SevenNet-0 (machine-learned potential) run on Fe5Ni intermetallic [Cmmm, no. 65], (010)-oriented surface, 3.9 Å film finished: surface energy γ = 1.5 J m-2
PW91 run on 3R-molybdenum ditelluride, two-dimensional structure, 1 layer (remark: doubtful: it includes the strain energy of another functional's geometry) finished: enthalpy of formation = -0.3 eV/atom
PBE run on LaPd2Si2 (lanthanum palladium silicide) [I4/mmm, no. 139] finished: electronic DOS in a window of about ±0.2 eV centered on the Fermi energy = 0.516 states/eV per atom
r2SCAN+D3(BJ) run on zinc blende tin carbide(110) surface, 9.0 Å film, hydrogen-capped finished: CBM depth below vacuum = 2.7 eV
LDA (VWN) run on α-bismuth(III) telluride finished: computed band gap E_g = 0.3 eV [measured: band gap = 0.14 eV (rhombohedral, ceramic, 300 K, FTIR optical absorption)]
PET-MAD-S 1.6 (machine-learned potential) run on Mo2Ga5 intermetallic [P4/mbm, no. 127], (100)-oriented surface, 13.7 Å film finished: surface energy γ = 1.7 J m-2
PBE run on rutile vanadium dioxide(100) surface, 4.6 Å film finished: avg. NN distance r_NN = 1.806 Å, height difference between the highest and lowest nuclei in the film = 4.199 Å, minimum distance between any two atoms = 1.801 Å
LDA run on Ga3AsSb2 [P3m1, no. 156], neutral interstitial gallium, 24-atom cell finished: electronic DOS in a window of about ±0.4 eV centered on the Fermi energy = 0.119 states/eV per atom
PBEsol run on C54 titanium digermanide [Fddd, no. 70] finished: electronic DOS in a window of about ±0.4 eV centered on the Fermi energy = 0.387 states/eV per atom
PET-OMat-S (machine-learned potential) run on germanium(IV) sulfide [I-42d, no. 122], neutral missing germanium atom, 24-atom cell, Ge-rich finished: formation energy = 3.3 eV
vdW-DF run on rock-salt TiN [Fm-3m], (001) surface, 16.8 Å film (remark: doubtful: it includes the strain energy of another functional's geometry) finished: surface energy γ = 1.3 J m-2
PET-OMat-S (machine-learned potential) run on Mg2TiSiO6 [R3], In substituting for Ti, 1 in 4 finished: substitutional energy = 6.1 eV